Calculated properties

* hafnium titanium carbide Hf₂TiC₃ in No. 139: WC near-Fermi-level density of states (DOS, window half-width ≈ 0.2 eV) 0.141 states/eV per atom
* tantalum tungsten titanium carbide TaWTi₂C₄ in No. 25: HSE12s+SOC near-Fermi-level density of states (DOS, window half-width ≈ 0.2 eV) 0.474 states/eV per atom
* Cu2 La1 Lu1 O2 Se2 in No. 99: r²SCAN+D3(BJ)-ATM lowest zone-center optical phonon frequency (negative if imaginary) 51.77 cm^-1, mean high-frequency relative permittivity 7.322, orientationally averaged refractive index in the long-wavelength limit 2.706
* intermetallic NbPd₂ in No. 71: DFT (PBEsol) transverse elastic wave velocity in the polycrystal 2.823 km/s, θ_D from elastic constants 379.9 K
* barium indium oxide Ba₂In₂O₅ in No. 121: DFT (r2SCAN) m_e* 0.37 m0
* magnesium tantalum niobium nitride Mg₄TaNbN₆ in No. 8, +2.4% biaxial strain in the (100) plane: MS2 calculated direct band gap 3.200 eV
* AlB2-type VB₂ in No. 191: mBEEF near-Fermi-level density of states (DOS, window half-width ≈ 0.4 eV) 0.368 states/eV per atom
* intermetallic HfRuRhGa in No. 216: LDA (VWN) near-Fermi-level density of states (DOS, window half-width ≈ 0.2 eV) 0.097 states/eV per atom
* Al4BAs5 in R3m: DFT (PBEsol) cell volume per atom 21.0 Å3/atom
* Cd3Al3Bi3SeS2 in Cm: DFT (LDA) formation energy -0.35 eV atom⁻¹
* Ca3BAsO3 in P63/mmc: DFT (LDA) formation energy -2.61 eV atom⁻¹
* Mg4CuGa in I422: HSE03 lowest zone-center optical phonon frequency (negative if imaginary) 116.4 cm^-1
* manganese zinc selenide MnZn₃Se₄ in No. 111: DFT (r2SCAN) cell volume per atom 23.4 Å3/atom
* Y2ScInN4 in P4/mmm: BEEF-vdW G_VRH 110.9 GPa, VRH Young's modulus 269.3 GPa, elastic constant C11 286.1 GPa, elastic constant C12 92.27 GPa, elastic constant C13 89.53 GPa, elastic constant C33 298.0 GPa
* RbPbSbCl6 in P312: DFT (r2SCAN) (remark: without LO-TO splitting) maximum zone-center phonon frequency (no LO-TO splitting) 242 cm^-1
* aluminum indium sulfide Al₃InS₆ in No. 8, +3% biaxial strain in the (001) plane, other dimensions held: CAM-B3LYP calculated electronic band gap 6.31 eV
* magnesium scandium hafnium nitride MgSc₂HfN₄ in No. 10, +3% uniaxial strain along [100], other dimensions held: PET-OMAD-S (machine-learned potential) strain energy 12.05 meV atom⁻¹, uniaxial stress (+ tensile, − compressive) 11.28 GPa
* silver aluminum telluride AgAlTe₂ in No. 31, +0.8% biaxial strain in the (100) plane: DFT (PBEsol) cell volume per atom 30.4 Å3/atom [experiment: unstrained AgAlTe2 (I-42d): volume = 29.31 Å³/atom (diffraction)]
* scandium platinum arsenide ScPtAs in No. 216: sX-LDA cell volume per atom 18.4 Å3/atom
* intermetallic LaYInZn in No. 216: PBEsol+SOC near-Fermi-level density of states (DOS, window half-width ≈ 0.2 eV) 0.919 states/eV per atom, average v_F 2.492 10⁵ m/s, G_VRH 27.88 GPa, VRH Young's modulus 72.29 GPa, elastic constant C11 78.95 GPa, elastic constant C12 49.37 GPa
* francium thallium niobium sulfide FrTl₂NbS₄ in No. 121: DFT (r2SCAN) cell volume per atom 32.6 Å3/atom
* manganese iron zinc nitride MnFe₂ZnN in No. 123: DFT (LDA) total magnetic moment per atom 0.84 μ_B/atom
* Ba2MgIn3 in Cm, at 1 GPa: rev-vdW-DF2 cell volume per atom 32.4 Å3/atom
* TbRu2B2 in I4/mmm, -1.5% uniaxial strain along [110], other dimensions held: DFT (r2SCAN) (remark: without LO-TO splitting) maximum zone-center phonon frequency (no LO-TO splitting) 583 cm^-1
* vanadium tin oxide VSnO₄ in No. 109: hybrid DFT (HSE06) maximum zone-centre vibrational frequency of the computational cell 814.4 cm^-1, highest spin magnetic moment among all atomic sites 0.884 μ_B
* LaPtBiO6 in P312: MACE-MPA-0 (machine-learned potential) G_VRH 36.64 GPa, VRH Young's modulus 99.41 GPa, elastic constant C11 183.5 GPa, elastic constant C12 108.3 GPa, elastic constant C13 86.88 GPa, elastic constant C33 133.5 GPa
* Y3Al4Ge2 in P-62m: DFT (LDA) cell volume per atom 19.2 Å3/atom
* Br2 I4 Li2 Th1 in No. 12: DFT (PBEsol) (remark: doubtful) m_e* 1.53 m0
* Ba3SrBi2O in Immm: PBEsol+D3 B_0 40 GPa
* lanthanum zinc germanide LaZnGe in No. 187: DFT (r2SCAN) near-Fermi-level density of states (DOS, window half-width ≈ 0.4 eV) 0.575 states/eV per atom, maximum zone-centre vibrational frequency of the computational cell 238.7 cm^-1
* platinum indium phosphide Pt₅InP in No. 123: MACE-MPA-0 (machine-learned potential) formation energy -0.45 eV atom⁻¹
* lanthanum aluminum carbide La₃AlC in No. 221: DFT (PBEsol) cell volume per atom 27.0 Å3/atom